We ran DFT-PBE on willemite-II Si3N4 (I-43d) (+3% biaxial strain in the (001) plane) and found that its volume is 10 Å³ per atom. Experiment gives unstrained Si3N4 (P63/m) a volume of 10.40 Å³/atom (295 K, diffraction).
We ran DFT-r2SCAN on HfB (Fm-3m) (on the lattice of HfC) and found that its mean distance to the nearest neighbour is 2.317 Å and its mean distance from the B site to its 6 nearest neighbours is 2.317 Å.
We ran DFT-PBE on CuPt-ordered In2PAs (R3m) (-1.5% biaxial strain in the (0001) plane) and found that its volume is 27 Å³ per atom.
When CrI2 (P21) is calculated with r2SCAN+D3(BJ), the volume is 33 Å³ per atom. When CrI2 (Cmc21) is measured, the volume is 33.43 Å³/atom (diffraction).
We ran MACE-MPA-0 (machine-learned potential) on ZrHf₃S₈ (P4̄m2) and found that its energy of formation is -1.3 eV per atom.
We ran HSE06@PBE on NbTaNa₂O₆ (R3) (-2% biaxial strain in the (0001) plane) and found that its computed band gap is 6.3 eV.
We ran AM05 on a 2D sheet of CoRuCl₆ and found that its net moment is 0.1 μB per atom.
We ran DFT-PBEsol on SnCd₂Pb₂Te₅ (R3m) and found that its volume is 30 Å³ per atom.
We ran PBE0@PBE on Ge₄S₃Se₅ (C2) and found that its computed band gap is 3.5 eV.
We ran PET-OMat-S (machine-learned potential) on PbSi₄C₅ (I4̄) and found that its shear modulus (Hill average) is 143.6 GPa, its Young's modulus (Hill average) is 339.8 GPa, its elastic constant C11 is 338.9 GPa, its elastic constant C12 is 84.98 GPa, its elastic constant C13 is 111.3 GPa and its elastic constant C33 is 314.2 GPa.
We ran DFT-PBEsol on ZrPbO₂Se (P4/mmm) (at 6 GPa) and found that its computed smallest direct gap is 0.905 eV.
When hcp Cs is calculated with PBE+D3(BJ), the density of states within about 0.2 eV of the Fermi level is 1.074 states/eV per atom, the mean Fermi velocity is 6.296 10⁵ m/s and the energy relative to the bcc structure is 0.10 meV/atom.